DFT results

Sn2PbGeSe8 [#10] | rVV10 | length of lattice vector a 7.103 Å | b-axis lattice constant 4.013 Å | length of lattice vector c 10.91 Å | mass per unit volume 6.164 g/cm³ | average nearest-neighbor distance ⟨dNN⟩ 2.800 Å | conventional-cell β 95.63 °
Pb4ZnSe2Te3 [#160] | GFN1-xTB (tight binding) (remark: without LO-TO splitting) | highest phonon wavenumber at q = 0 (without LO–TO splitting) 179 cm-1
calcium bismuth oxide CaBi2O4 [#12] | r2SCAN+D3(BJ) | highest zone-center phonon frequency of the computed cell 683.6 cm-1
Ga6AsP2Sb3 [#12] | r²SCAN | electronic density of states near the Fermi level (within about 0.4 eV) 0.405 states/eV per atom
H4SnNBr3 [#146] | r²SCAN | formation energy per atom -0.71 eV/atom
boron(III) bromide [#176], under 1 GPa pressure | HSE06+D3 | lowest zone-center optical phonon frequency (negative if imaginary) 29.96 cm-1
MnRuNiAl [F-43m] | r2SCAN+rVV10 | volume per atom 12.6 Å³ per atom
Y2Cu3Zn [R-3m] | r2SCAN+SOC | electronic density of states near the Fermi level (within about 0.2 eV) 0.655 states/eV per atom
cobalt indium germanide Co2InGe2 [#164] | SevenNet-l3i5 (machine-learned potential) | volume per atom 15.7 Å³ per atom
K4Be4AsP3 [#44] | GGA-PBEsol | polycrystalline shear wave velocity 3.851 km/s | ΘD (elastic) 460.2 K
LiAlSe2 [I-42d] | GGA-PBEsol | computed VBM–CBM gap 2.91 eV [measured: LiAlSe2 (Pna21): band gap = 3.6 eV (powder, optical band gap)]
silver aluminium diselenide [#115] | LDA | computed VBM–CBM gap 0.81 eV [measured: AgAlSe2 (I-42d): band gap = 2.7 eV (powder, diffuse reflectance)]
InGaAl2P2Sb2 [Pm] | r²SCAN | volume per atom 25.9 Å³ per atom
Ta2Zr2GeSi [#99] | optPBE-vdW | formation energy per atom -0.23 eV/atom
Pd3Cu2Ge [Cmmm], -3% uniaxial strain along [010] | GGA-PBEsol | volume per atom 13.4 Å³ per atom
intermetallic Mg2Pd3Ga [#164], in the unit cell of Mg2Pd3Sn | LDA | electronic density of states near the Fermi level (within about 0.2 eV) 0.419 states/eV per atom
zinc-blende aluminium arsenide [#216], under biaxial strain of -0.75% in the (110) plane | GFN1-xTB (tight binding) | volume per atom 21.5 Å³ per atom [measured: unstrained AlAs (F-43m): volume = 22.67 Å³/atom (diffraction)]
silicon(IV) oxide [#141] | rigid-ion Morse (force field) (remark: doubtful: it relaxed to a cell whose proportions differ from the given one's by over 8%) | volume per atom 9.0 Å³ per atom [measured: SiO2 (P3121): volume = 12.58 Å³/atom (diffraction)]
KNaIn2Si2 [P4mm] | GAM | volume per atom 26.9 Å³ per atom
ScAl2CNO [R-3m], -1.5% uniaxial strain along [11-20] | HSE | volume per atom 11.0 Å³ per atom
SrYAgS2Se [#63] | AM05 | computed minimum direct band gap 1.638 eV
CaMn2P2 [P-3m1] | LDA+U | magnetization M 0.55 Bohr magnetons per atom
intermetallic MgTiNi4 [#216] | GGA-PBEsol | electronic density of states near the Fermi level (within about 0.2 eV) 0.714 states/eV per atom | Hill shear modulus 83.80 GPa | modulus of elasticity (Hill average) 216.6 GPa | elastic stiffness coefficient c11 256.0 GPa | elastic stiffness coefficient c12 132.7 GPa | elastic stiffness coefficient c44 102.9 GPa
InAl3P2As2 [Cmm2] | LDA (remark: doubtful: it includes the strain energy of another functional's geometry) | formation energy per atom -0.44 eV/atom